Computed values

- AlGa2B3N6 [Cm]: PBEsol volume 8.4 Å^3/atom
- hexagonal PtSn: PBEsol volume 20.0 Å^3/atom [measured: volume 19.81 Å³/atom (diffraction)]
- CaH2O2 [P-3m1]: PBE+D3(BJ) volume 10.6 Å^3/atom [measured: volume 10.97 Å³/atom (298 K, diffraction)]
- Cs2SnGeCl6 [P4/mmm]: PBE+D3 volume 32.7 Å^3/atom
- ordered Mg0.75Zn0.25Se [P-43m]: PET-MAD-S 1.6 (machine-learned potential) volume 25.4 Å^3/atom
- ordered Al0.5In0.5P [Cm]: PET-OMAD-S (machine-learned potential) volume 22.8 Å^3/atom
- Hf4CN3 [Pm-3m]: LDA volume 11.3 Å^3/atom
- ordered Cs0.75Rb1.25O [Cm]: r2SCAN (remark: doubtful: it relaxed to a cell whose proportions differ from the given one's by over 8%) volume 31.2 Å^3/atom